Computed values

Calculations on As1 Ge1 P1 Zn1 in R3m (at 4 GPa) with DFT (LDA) yield a cell volume per atom of 19.6 Å³/atom. Calculations on Ca1 Cd2 Ge1 Si1 in I4mm with MACE-MPA-0 (machine-learned potential) yield a cell volume per atom of 22.3 Å³/atom. In the lab, TaNi3 (I4/mmm) shows a volume of 12.26 Å³/atom (diffraction). Calculations on D022 TaNi3 in I4/mmm with DFT-r2SCAN yield a cell volume per atom of 12.0 Å³/atom. With rev-vdW-DF2, we obtain for yttrium cobalt carbide (YCoC) in P4₂/mmc a magnetic moment per atom of 0.10 Bohr magnetons per atom. With DFT-PBEsol, we obtain for the Sr-Cu compound Sr₂Cu in Fm3̄m (fixed Sr₂Rh cell) (remark: doubtful: the average over energy may be far from the value at the Fermi level itself, and can even change the other way) an electronic density of states near the Fermi level (within about 0.2 eV) of 1.048 states/eV per atom. With MACE-MPA-0 (machine-learned potential), we obtain for Pb3Sn3SeS5 in Cm (-1.5% biaxial strain in the (100) plane) a cell volume per atom of 27.2 Å³/atom. With rev-vdW-DF2, we obtain for TaSnSSe3 in P3m1 (remark: without LO-TO splitting) a top zone-centre optical mode of 310 cm⁻¹. With r2SCAN+SOC, we obtain for the Rb-Cu-Bi compound Rb₂CuBi in Cmcm a cell volume per atom of 38.0 Å³/atom. With r2SCAN+SOC, we obtain for hafnium gallium carbide (Hf₅Ga₂C₃) in R3̄m an electronic density of states near the Fermi level (within about 0.2 eV) of 0.219 states/eV per atom. With DFT-PBEsol, we obtain for RhSn2 in Fm-3m an electronic density of states near the Fermi level (within about 0.2 eV) of 0.386 states/eV per atom, an average electron speed at the Fermi level of 8.418 10⁵ m/s, a VRH shear modulus G of 34.20 GPa, a Hill-averaged Young's modulus of 93.33 GPa, a c11 of 164.9 GPa and a c12 of 89.60 GPa. Calculations on the Ni-Co-Pt compound NiCo₂Pt in P4/mmm with optB88-vdW yield an electronic density of states near the Fermi level (within about 0.2 eV) of 1.085 states/eV per atom, an average electron speed at the Fermi level of 3.398 10⁵ m/s, a spin polarization near EF of -63.82 % and a maximum local spin moment of 1.772 Bohr magnetons. Calculations on FeGa2Te4 in P-42m with DFT-r2SCAN (remark: not the ground state) yield a crystallographic density Dx of 5.447 g/cm3, a mean distance to the closest neighbouring atom of 2.636 Å, a lattice parameter a of 5.916 Å, a lattice constant c of 6.148 Å and a ⟨dNN⟩ (Te site, 3-fold coordination) of 2.642 Å. With EAM (force field), we obtain for the Mg-Ag-Al compound MgAg₂Al₂ in C2/m (remark: doubtful: it relaxed to a cell whose proportions differ from the given one's by over 8%; without LO-TO splitting) a top zone-centre optical mode of 250 cm⁻¹. Calculations on S2 Se1 Y2 in R3̄m with PET-OMAD-S+D3(BJ) (machine-learned potential) yield a Γ-point frequency of the computational cell's topmost phonon branch of 304.5 cm⁻¹. With DFT-r2SCAN, we obtain for the Zr-Nb-Mo compound ZrNb₂Mo₃ in P4/mmm (fixed TiNb₂Mo₃ cell) an electronic density of states near the Fermi level (within about 0.2 eV) of 0.903 states/eV per atom, a direction-averaged Drude plasma frequency of 7.864 eV, an ab-plane unscreened plasma frequency of 8.147 eV, a c-axis Drude plasma frequency of 7.264 eV, a direction-averaged ρλ of 6.103 10⁻¹⁶ Ω m² and a ρλ perpendicular to the c-axis of 5.732 10⁻¹⁶ Ω m². With DFT-HSE06, we obtain for As1 Ga3 In1 N1 P2 in Pmm2 (-1.5% isotropic strain within the (001) plane) a calculated energy band gap of 0.59 eV. With vdW-DF3-opt2, we obtain for yttrium bismuth vanadium oxide (YBiV₂O₈) in I4̄m2 a cell volume per atom of 13.9 Å³/atom. With DFT-r2SCAN, we obtain for barium iron tungsten oxide (Ba₂FeWO₆) in Fm3̄m a magnetic moment per atom of 0.40 Bohr magnetons per atom. Calculations on titanium tin selenide (TiSnSe₄) in P3̄m1 with HSE06+D3(BJ) yield a cell volume per atom of 22.6 Å³/atom. With DFT-HSE06, we obtain for Al4 As1 P1 Sb2 in R3m (shear strain of +3.6% between the [11̄00] and [112̄0] directions) a calculated energy band gap of 0.95 eV. Calculations on the Mg-Y-Zn-Al compound Mg₃Y₃Zn₂Al in P6̄2m with HSEsol (remark: without LO-TO splitting) yield a top zone-centre optical mode of 313 cm⁻¹. Experiment gives SnO2 (rutile, P42/mnm) a highest zone-centre phonon of 776 cm⁻¹ (B2g Raman). With DFT-r2SCAN, we obtain for tin oxide (SnO₂) in C2/m (remark: without LO-TO splitting) a top zone-centre optical mode of 762 cm⁻¹. Calculations on I1 K1 O6 Pt1 in P312 (+1.5% isotropic strain within the (112̄0) plane) with r2SCAN+D3(BJ) yield a calculated lowest direct bandgap of 2.594 eV. Calculations on rubidium zinc phosphide (RbZnP) in P6₃/mmc with DFT-PBEsol yield a formation energy from the elements of -0.42 eV per atom.